{"compound": "Sb₄SiSe₈", "space_group": "F-43m, #216", "method": "HSE", "calculated bandgap [eV]": 1.1}
{"compound": "Sr3Rh7Cu2", "space_group": "R-3m", "system": "at 5 GPa", "method": "optB88-vdW", "density of states N(E) averaged over approximately E_F ± 0.4 eV [states/eV per atom]": 1.131}
{"compound": "Mg₃BeS₂Se₂", "space_group": "R3m, #160", "system": "-0.75% (10-10) biaxial strain", "method": "GGA-PBEsol", "hole conductivity effective mass (directional harmonic mean) [m_0]": 0.589, "strain energy per atom [meV/atom]": 0.693, "average in-plane stress (tensile positive) [GPa]": -0.658}
{"compound": "PtFe₃", "space_group": "P4/mmm, #123", "method": "r²SCAN", "remark": "doubtful: it includes the strain energy of another functional's geometry", "relative energy vs. the P2/m polymorph [meV/atom]": -20.48}
{"compound": "CsFeF6", "space_group": "R-3", "method": "PET-OMat-S (machine-learned potential)", "remark": "without LO-TO splitting", "ω_max(Γ) [cm^-1]": 614}
{"compound": "Ti6C3S2", "space_group": "C2/m", "system": "-1% biaxial strain in the (100) plane", "method": "GGA-PBEsol", "density of states N(E) averaged over approximately E_F ± 0.4 eV [states/eV per atom]": 0.489, "strain energy per atom [meV/atom]": 2.365, "average in-plane stress (tensile positive) [GPa]": -3.010}
{"compound": "RuK₂F₆", "space_group": "P-3m1, #164", "method": "r²SCAN", "density of states N(E) averaged over approximately E_F ± 0.2 eV [states/eV per atom]": 0.585, "spin polarisation of the electronic states near the Fermi level [%]": -100, "highest spin magnetic moment among all atomic sites [μB]": 1.319}
{"compound": "Hg₃Cd₂Se₂TeS₂", "space_group": "Pm, #6", "system": "P = 1.5 GPa", "method": "SOGGA", "V/N [Å³/atom]": 27}
{"compound": "Li2CdGeSe2Te2", "space_group": "C2", "method": "r²SCAN", "calculated bandgap [eV]": 1.5}
{"compound": "CdPd₂", "space_group": "P6₃/mmc, #194", "method": "GGA-PBEsol", "density of states N(E) averaged over approximately E_F ± 0.2 eV [states/eV per atom]": 0.346}
{"compound": "ZnCdMgSe₃", "space_group": "P6₃mc, #186", "system": "P = 6 GPa", "method": "GGA-PBEsol", "elastic tensor component C13 [GPa]": 63.93, "elastic tensor component C33 [GPa]": 119.0, "elastic tensor component C44 [GPa]": 9.02, "polycrystalline Poisson's ratio ν (Hill average)": 0.427, "longitudinal wave speed c_L in a polycrystal [km s⁻¹]": 4.261, "S-wave velocity of the polycrystalline material [km s⁻¹]": 1.523}
{"compound": "VNb5Sn2", "space_group": "P-4m2", "system": "+1.6% biaxial strain in the (100) plane", "method": "HSE", "calculated bandgap [eV]": 0.0}
{"compound": "In₃PtPd₂Ti₃", "space_group": "P-62m, #189", "system": "uniaxial [0001] strain of +2.4%", "method": "HSE", "remark": "doubtful", "spin polarisation of the electronic states near the Fermi level [%]": -3.36, "strain energy per atom [meV/atom]": 3.931, "uniaxial tensile stress (negative in compression) [GPa]": 2.891}
{"compound": "ZrGeO4", "space_group": "I41/amd", "method": "SCAN+rVV10", "V/N [Å³/atom]": 12, "experiment": "ZrGeO4 (I41/a): volume 10.41 Å³/atom (diffraction)"}
{"compound": "InAl5P2Bi4", "space_group": "Cm", "method": "HSEsol", "calculated bandgap [eV]": 0.0}
{"compound": "Pd₁₂W", "space_group": "Im-3, #204", "method": "r²SCAN", "lowest ω_opt(Γ) (< 0 if imaginary) [cm^-1]": 78.96}
{"compound": "MoSnNb₂Se₈", "space_group": "Pmm2, #25", "method": "r2SCAN+D3(BJ)", "density of states N(E) averaged over approximately E_F ± 0.4 eV [states/eV per atom]": 0.583}
{"compound": "LaSeCl", "space_group": "Pmmn, #59", "method": "rev-vdW-DF2", "lowest ω_opt(Γ) (< 0 if imaginary) [cm^-1]": -35.45}
{"compound": "Au₅Cr", "space_group": "Cmmm, #65", "system": "uniaxial [010] strain of -2.4%", "method": "TM", "density of states N(E) averaged over approximately E_F ± 0.2 eV [states/eV per atom]": 0.404, "spin polarisation of the electronic states near the Fermi level [%]": 1.37, "highest spin magnetic moment among all atomic sites [μB]": 3.691}
{"compound": "FeLaMg₂Ba", "space_group": "P4/mmm, #123", "method": "GGA-PBEsol", "elastic tensor component C33 [GPa]": 123.0, "elastic tensor component C44 [GPa]": 24.00, "polycrystalline Poisson's ratio ν (Hill average)": 0.250, "longitudinal wave speed c_L in a polycrystal [km s⁻¹]": 3.843, "S-wave velocity of the polycrystalline material [km s⁻¹]": 2.220, "Debye characteristic temperature from elastic data [K]": 243.7}
{"compound": "WHf₄Se₅Te₅", "space_group": "P3m1, #156", "method": "r2SCAN+rVV10", "calculated bandgap [eV]": 0.0}
{"compound": "Co₉Zr₂Hf", "space_group": "R-3m, #166", "system": "+2% (0001) biaxial strain", "method": "GGA-PBEsol", "V/N [Å³/atom]": 13}
{"compound": "HfNiLa₂O₆", "space_group": "R-3, #148", "method": "HSE", "remark": "not the ground state", "highest spin magnetic moment among all atomic sites [μB]": 1.749}
{"compound": "vacancy-ordered double perovskite cesium tellurium bromide", "space_group": "Fm-3m, #225", "system": "uniaxial [001] strain of +0.75%", "method": "GGA-PBEsol", "remark": "doubtful", "hole conductivity effective mass (directional harmonic mean) [m_0]": 1.471}
{"compound": "Nb₂Ag₂MgBaO₈", "space_group": "P-3, #147", "system": "in the unit cell of BaMgAg₂As₂O₈", "method": "WC", "calculated bandgap [eV]": 2.4}
{"compound": "enstatite (magnesium metasilicate)", "method": "GGA-PBEsol", "V/N [Å³/atom]": 10, "experiment": "volume 10.41 Å³/atom (diffraction)"}
{"compound": "Sn₂RbTlO₃", "space_group": "R-3m, #166", "method": "LDA", "hole conductivity effective mass (directional harmonic mean) [m_0]": 0.273}
{"compound": "Ru₃SrBa₂O₉", "space_group": "R-3m, #166", "system": "P = 6 GPa", "method": "LDA", "calculated bandgap [eV]": 0.0}
{"compound": "VCa₂O₄", "space_group": "Pbam, #55", "system": "spin-paired calculation", "method": "r2SCAN+SOC", "remark": "doubtful: the run may have ended in a false, metastable or unconverged electronic or spin state", "ΔE with respect to the FM-initialized state [meV per V atom]": 36.39}
{"compound": "Sr2AgBi", "space_group": "P4/mmm", "system": "started as P4/mmm (form 1)", "method": "GGA-PBEsol", "V/N [Å³/atom]": 31}
{"compound": "Cr₅CsSe₈", "space_group": "C2/m, #12", "system": "P = 0.5 GPa", "method": "r²SCAN", "highest spin magnetic moment among all atomic sites [μB]": 3.190}
{"compound": "Ni₅Pt₇", "space_group": "Pmm2, #25", "system": "-1% (010) biaxial strain", "method": "r²SCAN", "calculated bandgap [eV]": 0.0}